Computed values

Ti3MoCo8 (space group R3m) / DFT (PBEsol) / calculated band gap: 0.00 eV
Li2MnV3O8 (space group R3m) / RPBE / largest on-site spin moment: 4.069 Bohr magnetons
c-Na3PSe4 / DFT (PBEsol) / calculated direct gap Eg,dir: 0.976 eV
Ge2InSbTe5 (space group P3m1), -1.6% [1-100] uniaxial strain / rVV10 / cell volume per atom: 31.4 Å³/atom
Nb2Co2CuAg (space group Pmma), strained +4.5% in shear between [100] and [010] / DFT (PBEsol) / net magnetic moment μ: 0.17 μ_B/atom
Ga2Al2P3As (space group Pm), +2.4% uniaxial strain along [100] / DFT (PBEsol) / harmonic mean of the directional hole effective masses: 0.218 m0 / total energy per atom referenced to zero strain: 4.518 meV atom⁻¹ / applied uniaxial stress (σ > 0 for tension): 2.960 GPa
CdHgZnS3 (space group P3m1) / DFT (PBEsol) / E_form: -0.53 eV atom⁻¹
rock-salt TiN (space group Fm-3m), +3% uniaxial strain along [001] / DFT (r2SCAN) / calculated band gap: 0.00 eV; vs experiment: unstrained TiN (rock-salt (B1), Fm-3m): band gap = 0 eV (a metal, no gap)
TaNbSe5 (space group Cm) / DFT (PBEsol) / cell volume per atom: 28.3 Å³/atom
ordered AlP0.4As0.4Sb0.2 (space group Imm2) / GFN1-xTB (tight binding) / minimum optical phonon frequency ω_min at the Γ point (imaginary modes negative): -27.56 cm-1
ZrBeSi (space group P63/mmc), -0.75% biaxial strain in the (10-10) plane / DFT (r2SCAN) / cell volume per atom: 14.4 Å³/atom
hcp Ag, (0001) in-plane biaxial strain of -1% / DFT (r2SCAN) (remark: doubtful) / total energy per atom referenced to zero strain: 2.229 meV atom⁻¹
Co4Hf4Si7 (space group I4/mmm), (001) in-plane biaxial strain of +3% / DFT (PBE) / cell volume per atom: 14.5 Å³/atom
Sr2MnFeO6 (space group Fm-3m) / PET-OMat-S (machine-learned potential) / isotropic aggregate VP: 6.565 km s⁻¹ / S-wave velocity of the polycrystalline material: 3.869 km s⁻¹ / elastic Debye temperature θD: 558.9 K
ordered AlP0.5As0.25Sb0.25 (space group Pmm2) / SevenNet-l3i5 (machine-learned potential) / minimum optical phonon frequency ω_min at the Γ point (imaginary modes negative): 75.92 cm-1
YNi2P2 (space group I4/mmm) / PET-MAD-S 1.6 (machine-learned potential) (remark: without LO-TO splitting) / ω_max(Γ): 384 cm-1
HfPtSi (space group Pnma), (001) in-plane biaxial strain of +2.4% / PET-MAD-S 1.6 (machine-learned potential) / cell volume per atom: 16.5 Å³/atom; vs experiment: unstrained HfPtSi (Pnma): volume = 15.91 Å³/atom (diffraction)
α-Cr / DFT (PBE) (remark: doubtful) / compression modulus: 261 GPa; vs experiment: bulk modulus = 162 GPa (bcc, 298 K, from elastic constants)
YSc4N5 (space group I4/m), +2% biaxial strain in the (110) plane, other dimensions held / DFT (PBEsol) / total energy per atom referenced to zero strain: 13.80 meV atom⁻¹ / average in-plane stress (tensile positive): 8.921 GPa
cubic perovskite PbSnO3 (space group Pm-3m), at 3 GPa / hybrid DFT (HSE06) / calculated direct gap Eg,dir: 4.117 eV; vs experiment: PbSnO3 (Fd-3m) at ambient pressure: band gap = 2.8 eV (powder, UV-vis diffuse reflectance)
wurtzite MgS (space group P6_3mc), Cmc2₁ starting structure / MACE-MPA-0 (machine-learned potential) / compression modulus: 55 GPa; vs experiment: MgS (Fm-3m): bulk modulus = 78.9 GPa (powder, high-pressure equation of state)
TiNbGe2Si2 (space group F222) / TPSS / E_form: -0.52 eV atom⁻¹
cubic perovskite LaAlO3, (001) in-plane biaxial strain of +2.4% / CHGNet 0.3.0 (machine-learned potential) / total energy per atom referenced to zero strain: 12.35 meV atom⁻¹ / average in-plane stress (tensile positive): 6.810 GPa
PtSb2 (space group Pa-3), at the lattice parameters of AuSb2 / DFT (PBE) / minimum optical phonon frequency ω_min at the Γ point (imaginary modes negative): 64.08 cm-1